DFT results

Experimentally, Sn (Fd-3m) has a Debye temperature of 210 K (gray, calorimetric, low-temperature limit). Experimentally, Sn (I41/amd) has a longitudinal speed of sound of 3.32 km/s (293 K, isotropic solid) and a transverse speed of sound of 1.7 km/s. Experimentally, Sn (body-centred tetragonal, I41/amd) has a Knoop hardness of 7 kgf/mm², or 0.069 GPa. At the GFN1-xTB (tight binding) level, diamond cubic tin shows a Vickers hardness (empirical estimate) of 2.593 GPa, a longitudinal speed of sound in a polycrystal of 3.779 km/s, a transverse speed of sound in a polycrystal of 1.732 km/s and an elastic Debye temperature of 178.6 K. Experimentally, GaAs (F-43m) has a microindentation hardness of 721 kgf/mm² (zinc blende, 20 g load, PMT-3 microhardness tester), a longitudinal speed of sound of 5.2 km/s (cubic), a transverse speed of sound of 3.35 km/s (300 K) and a Debye temperature of 344 K (zincblende, 300 K). At the PET-OMAD-S (machine-learned potential) level, zinc-blende gallium(III) arsenide [#216] shows a Vickers hardness (empirical estimate) of 5.676 GPa, a longitudinal speed of sound in a polycrystal of 4.639 km/s, a transverse speed of sound in a polycrystal of 2.666 km/s and an elastic Debye temperature of 311.3 K. At the PBEsol level, Al4N3P [P-43m] shows a Vickers hardness (empirical estimate) of 12.39 GPa, a longitudinal speed of sound in a polycrystal of 9.432 km/s, a transverse speed of sound in a polycrystal of 5.251 km/s and an elastic Debye temperature of 747.7 K. As measured, Ge (Fd-3m) has a Knoop hardness of 780 kgf/mm² (diamond, 300 K), a longitudinal speed of sound of 5400 m/s, or 5.4 km/s, a transverse speed of sound of 3.18 km/s (298 K, quasi-isotropic) and a Debye temperature of 360 K (diamond type). At the GFN1-xTB (tight binding) level, diamond-cubic Ge [Fd-3m] shows a Vickers hardness (empirical estimate) of 4.948 GPa, a longitudinal speed of sound in a polycrystal of 4.782 km/s, a transverse speed of sound in a polycrystal of 2.574 km/s and an elastic Debye temperature of 295.0 K. Measurements on Si (Fd-3m) find a microindentation hardness of 1150 kgf/mm², a longitudinal speed of sound of 8.98 km/s (cubic, 0 K), a transverse speed of sound of 5.34 km/s and a Debye temperature of 640 K (bulk value). According to GFN1-xTB (tight binding), diamond cubic silicon has a Vickers hardness (empirical estimate) of 7.112 GPa, a longitudinal speed of sound in a polycrystal of 8.319 km/s, a transverse speed of sound in a polycrystal of 4.712 km/s and an elastic Debye temperature of 556.9 K. When InN (P63mc) is measured, the Vickers hardness is 11.2 GPa and the Debye temperature is 660 K (calorimetric, fit over narrow temperature range, heat capacity Debye fit). According to GFN1-xTB (tight binding), cubic indium(III) nitride has a Vickers hardness (empirical estimate) of 4.657 GPa, a longitudinal speed of sound in a polycrystal of 4.393 km/s, a transverse speed of sound in a polycrystal of 2.240 km/s and an elastic Debye temperature of 288.4 K. Experiment gives GaSb (F-43m) a microindentation hardness of 4.48 GPa, a longitudinal speed of sound of 4.26 km/s (298 K), a transverse speed of sound of 2.52 km/s and a Debye temperature of 265 K. At the PBEsol level, zinc-blende GaSb [F-43m] shows a Vickers hardness (empirical estimate) of 4.607 GPa, a longitudinal speed of sound in a polycrystal of 4.053 km/s, a transverse speed of sound in a polycrystal of 2.340 km/s and an elastic Debye temperature of 253.1 K. At the GFN1-xTB (tight binding) level, ordered InSb0.25P0.75 [#215] shows a Vickers hardness (empirical estimate) of 2.271 GPa, a longitudinal speed of sound in a polycrystal of 4.075 km/s, a transverse speed of sound in a polycrystal of 1.742 km/s and an elastic Debye temperature of 192.5 K. According to PET-OMAD-S (machine-learned potential), ordered Sn0.125Si0.875 [#215] has a Vickers hardness (empirical estimate) of 6.238 GPa, a longitudinal speed of sound in a polycrystal of 6.660 km/s, a transverse speed of sound in a polycrystal of 3.689 km/s and an elastic Debye temperature of 439.6 K. At the PET-OMAD-S (machine-learned potential) level, InB3P4 [P-43m] shows a Vickers hardness (empirical estimate) of 10.68 GPa, a longitudinal speed of sound in a polycrystal of 7.553 km/s, a transverse speed of sound in a polycrystal of 4.285 km/s and an elastic Debye temperature of 580.2 K. At the GFN1-xTB (tight binding) level, ordered AlP0.25As0.75 [#215] shows a Vickers hardness (empirical estimate) of 4.602 GPa, a longitudinal speed of sound in a polycrystal of 5.600 km/s, a transverse speed of sound in a polycrystal of 2.949 km/s and an elastic Debye temperature of 352.8 K. When InAs (F-43m) is measured, the Knoop hardness is 380 kgf/mm² (25 g load, orientation-dependent), the longitudinal speed of sound is 4.2 km/s and the transverse speed of sound is 2.35 km/s. When InAs (sphalerite, F-43m) is measured, the Debye temperature is 249 K. According to PET-OMat-S (machine-learned potential), indium(III) arsenide [#205] has a Vickers hardness (empirical estimate) of 3.673 GPa, a longitudinal speed of sound in a polycrystal of 3.666 km/s, a transverse speed of sound in a polycrystal of 2.040 km/s and an elastic Debye temperature of 225.6 K. According to MACE-MPA-0 (machine-learned potential), In4As3N [#215] has a Vickers hardness (empirical estimate) of 2.738 GPa, a longitudinal speed of sound in a polycrystal of 3.844 km/s, a transverse speed of sound in a polycrystal of 1.783 km/s and an elastic Debye temperature of 203.4 K. Experimentally, C (Fd-3m) has a Vickers hardness of 10000 kgf/mm² (diamond, natural), a longitudinal speed of sound of 17.5 km/s (diamond), a transverse speed of sound of 12.3 km/s (diamond, derived from measured elastic constants) and a Debye temperature of 1860 K (diamond, 3-layer polytype, calorimetric, fitted where Cm = half of 3R). According to CHGNet 0.3.0 (machine-learned potential), cubic diamond (carbon) has a Vickers hardness (empirical estimate) of 37.10 GPa, a longitudinal speed of sound in a polycrystal of 13.59 km/s, a transverse speed of sound in a polycrystal of 8.380 km/s and an elastic Debye temperature of 1541 K. Measurements on BP (F-43m) find a Knoop hardness of 3200 kgf/mm² (cubic, 298 K) and a Debye temperature of 980 K (sphalerite, approximate). According to SevenNet-0 (machine-learned potential), zinc-blende BP [F-43m] has a Vickers hardness (empirical estimate) of 10.48 GPa, a longitudinal speed of sound in a polycrystal of 9.645 km/s, a transverse speed of sound in a polycrystal of 4.824 km/s and an elastic Debye temperature of 711.0 K. According to MACE-MPA-0 (machine-learned potential), Ga3BAs4 [#215] has a Vickers hardness (empirical estimate) of 5.574 GPa, a longitudinal speed of sound in a polycrystal of 4.872 km/s, a transverse speed of sound in a polycrystal of 2.688 km/s and an elastic Debye temperature of 322.6 K. At the GFN1-xTB (tight binding) level, In3BP4 [#215] shows a Vickers hardness (empirical estimate) of 3.924 GPa, a longitudinal speed of sound in a polycrystal of 5.061 km/s, a transverse speed of sound in a polycrystal of 2.418 km/s and an elastic Debye temperature of 287.3 K. At the LDA level, In4SbAs3 [P-43m] shows a Vickers hardness (empirical estimate) of 3.906 GPa, a longitudinal speed of sound in a polycrystal of 3.960 km/s, a transverse speed of sound in a polycrystal of 2.122 km/s and an elastic Debye temperature of 229.3 K. At the PET-OMat-S (machine-learned potential) level, In3GaN4 [P-43m] shows a Vickers hardness (empirical estimate) of 9.925 GPa, a longitudinal speed of sound in a polycrystal of 5.743 km/s, a transverse speed of sound in a polycrystal of 3.169 km/s and an elastic Debye temperature of 427.2 K. At the PBEsol level, zinc-blende Sn0.5Ge0.5 shows a Vickers hardness (empirical estimate) of 4.587 GPa, a longitudinal speed of sound in a polycrystal of 4.087 km/s, a transverse speed of sound in a polycrystal of 2.337 km/s and an elastic Debye temperature of 252.9 K. According to GFN1-xTB (tight binding), ordered AlP0.5As0.5 [#198] has a Vickers hardness (empirical estimate) of 5.451 GPa, a longitudinal speed of sound in a polycrystal of 5.805 km/s, a transverse speed of sound in a polycrystal of 3.253 km/s and an elastic Debye temperature of 400.8 K. Measurements on InSb (F-43m) find a Knoop hardness of 220 kgf/mm² (25 g load, orientation-dependent), a longitudinal speed of sound of 3.4 km/s, a transverse speed of sound of 1.91 km/s (293 K) and a Debye temperature of 206 K (calorimetric, limit T to 0 K). According to LAK, zinc-blende indium(III) antimonide [#216] (remark: doubtful) has a Vickers hardness (empirical estimate) of 3.175 GPa, a longitudinal speed of sound in a polycrystal of 3.569 km/s, a transverse speed of sound in a polycrystal of 2.009 km/s and an elastic Debye temperature of 198.4 K. In the lab, GaP (F-43m) shows a Knoop hardness of 8.34 GPa, a longitudinal speed of sound of 6.3 km/s, a transverse speed of sound of 3.75 km/s and a Debye temperature of 446 K (300 K). At the PET-OMat-S (machine-learned potential) level, cubic gallium(III) phosphide shows a Vickers hardness (empirical estimate) of 7.513 GPa, a longitudinal speed of sound in a polycrystal of 5.941 km/s, a transverse speed of sound in a polycrystal of 3.524 km/s and an elastic Debye temperature of 422.1 K. At the LDA level, ordered InSb0.75P0.25 [#215] shows a Vickers hardness (empirical estimate) of 3.640 GPa, a longitudinal speed of sound in a polycrystal of 3.835 km/s, a transverse speed of sound in a polycrystal of 2.063 km/s and an elastic Debye temperature of 217.5 K.